* Ge₂BiSbTe₅ (R3m, rhombohedral): rVV10 ΔE_f -0.13 eV/atom
* Sn₂ZrHfO₆ (P4/mmm, tetragonal): HSEsol computed bandgap 2.62 eV
* YTaO4 (P21): PBEsol mean atomic volume 11.7 Å³ per atom; vs experimental value: YTaO4 (P2/c): volume = 12.21 Å³/atom (diffraction)
* InAlN2 (I-42d): PBE mean atomic volume 13.0 Å³ per atom